| Compound | Symmetry | Case | Functional | Remark | Result | expt. |
|---|---|---|---|---|---|---|
| PtS2Cl2 | No. 12 | +1.6% uniaxial strain along [010] | HSE06+D3 | without LO-TO splitting | highest phonon wavenumber at q = 0 (without LO–TO splitting) 490 cm^-1 | - |
| V2InN | No. 166 | - | r2SCAN meta-GGA | without LO-TO splitting | highest phonon wavenumber at q = 0 (without LO–TO splitting) 612 cm^-1 | - |
| KNaLi2Se2 | No. 99 | - | PET-MAD-S 1.6 (machine-learned potential) | - | ΔHf -1.4 eV atom⁻¹ | - |
| Ca2ScSe3 | No. 12 | - | r2SCAN meta-GGA | - | volume 24 A^3/atom | - |
| SnGe2N4 | Imma | +1% biaxial strain in the (010) plane | DFT (PBEsol) | - | minimum optical phonon frequency ω_min at the Γ point (imaginary modes negative) 100.6 cm^-1; κl,avg (300 K) 22.86 W m-1 K-1; mean κ_lat of the monoisotopic crystal at room temperature 23.78 W m-1 K-1 | - |
| Rh2PtCuAl4 | No. 21 | - | MACE-MPA-0 (machine-learned potential) | - | bulk elastic modulus 172 GPa | - |
| Ni5Cu | No. 123 | - | PET-OMat-S (machine-learned potential) | - | ΔHf 0.0 eV atom⁻¹ | - |
| Pt4ZnGa3Ge4 | No. 215 | - | r2SCAN meta-GGA | - | DOS near EF (about ±0.4 eV) 0.314 states/eV per atom | - |
| Rh3In | No. 194 | - | DFT (PBEsol) | - | volume 15 A^3/atom | - |
| LaZrAu2Ge2 | No. 164 | - | optPBE-vdW | - | ΔHf -0.7 eV atom⁻¹ | - |
| ZrLiAg | P4/nmm | - | r2SCAN meta-GGA | - | volume 19 A^3/atom | - |
| NaCaAlH6 | No. 216 | - | PET-OMAD-S+D3(BJ) (machine-learned potential) | - | minimum optical phonon frequency ω_min at the Γ point (imaginary modes negative) 177.4 cm^-1 | - |
| Sr2SiO4 | No. 11 | - | HSE06 hybrid DFT | doubtful: it includes the strain energy of another functional's geometry | ΔHf -3.1 eV atom⁻¹ | Sr2SiO4 (orthorhombic, Pnma): formation enthalpy -2305 kJ/mol (298 K) |
| VZrTaO6 | No. 102 | - | DFT (PBEsol) | - | net magnetization 0.2 μB per atom | - |
| LiCa2PO | No. 123 | - | CAM-B3LYP | - | calculated direct gap Eg,dir 3.991 eV | - |
| ScLu2TaO7 | No. 63 | - | DFT (PBEsol) | - | ΔHf -3.3 eV atom⁻¹ | - |
| MnFeSi4 | P4/mmm | - | LAK | - | DOS near EF (about ±0.4 eV) 0.343 states/eV per atom; spin polarization P close to the Fermi level -13.28 %; largest atomic spin magnetic moment 0.875 μB | - |
| MgZn2O3 | No. 119 | -1.5% biaxial strain in the (110) plane | DFT (PBEsol) | without LO-TO splitting | highest phonon wavenumber at q = 0 (without LO–TO splitting) 579 cm^-1 | - |
| TaMnIrAl | No. 216 | - | r2SCAN meta-GGA | - | calculated band-gap energy 0.3 eV | - |
| Al3P2As | No. 186 | - | DFT-LDA | - | average electron effective mass 0.33 m_e | - |
| HfZr4Cu | No. 123 | - | HSE06 hybrid DFT | - | volume 21 A^3/atom | - |
| HfTi2SiO8 | No. 35 | at 1.5 GPa | DFT (PBEsol) | - | volume 10 A^3/atom | - |
| Lu2SbTe | No. 123 | - | DFT (PBEsol) | - | volume 27 A^3/atom | - |
| majindeite (Mg2Mo3O8) | - | - | HSE06 hybrid DFT | doubtful: the cells may differ in a second way, such as a distortion that only some of them made, so their differences needn't come from the stated change | volume 11 A^3/atom | volume 10.93 Å³/atom (293 K, diffraction) |